Crystal  Space group  Method  Calculated bandgap energy [eV]  observed
orthorhombic Be2GaN4P  Pnma, #62  HSE06  6.35  -
RbLi4AsI2  P4/mmm  evGW0  3.45  -
Mg5Ta3N8  R-3m  r2SCAN  0.00  -
rhombohedral GaNaP2Sn  R3m, #160  HSE06  1.15  -
TiSi2  Immm  r2SCAN  0.00  TiSi2 (Fddd): band gap = 0 eV (a metal, no gap)
trigonal B6In5O18Os  P-3, #147  HSE06  2.26  -
monoclinic N4TiZn2Zr  Pc, #7  HSE06  2.73  -
Cs7LiPt4Br8Cl16  Cm  HSEsol  2.60  -
triclinic Ba7Ir2O13  P1, #1  HSE06  1.94  -
cubic CuLiNiSi  F-43m, #216  HSE06  0.00  -
hexagonal AgB48Hf11Mg11Ti  P6/mmm, #191  PBEsol  0.00  -
hexagonal BiCsTe2  P6_3/mmc, #194  HSE06  1.62  -
Sr10O(AsO4)6  P-6  HSE06  3.62  -
hexagonal Cu3Hf5In3Pt2Sn2  P6_3mc, #186  HSE06  0.00  -
monoclinic Cs2Se3V  C2/m, #12  r²SCAN+rVV10  0.88  -
BiRhTi4Sn14O40  P-1  r²SCANh  1.60  -
tetragonal CuIn2LiS4  I-4, #82  HSE06  2.03  -
hexagonal INi2Y2  P6_3/mmc, #194  r2SCAN  0.00  -
hexagonal BeKP  P6_3/mmc, #194  HSE06  1.84  -
orthorhombic AgCd2Se4Tl  Pmn2_1, #31  HSE06  0.74  -
ZnIn2GeN4  Pna21  DD-RSH-CAM with spin-orbit coupling  1.82  -
monoclinic Ac3BC2N  P2/m, #10  r2SCAN  0.00  -
GeSi4H2  P-3m1  HSE06  1.39  -
tetragonal Al15Co8InRu8  P4/nmm, #129  r2SCAN  0.00  -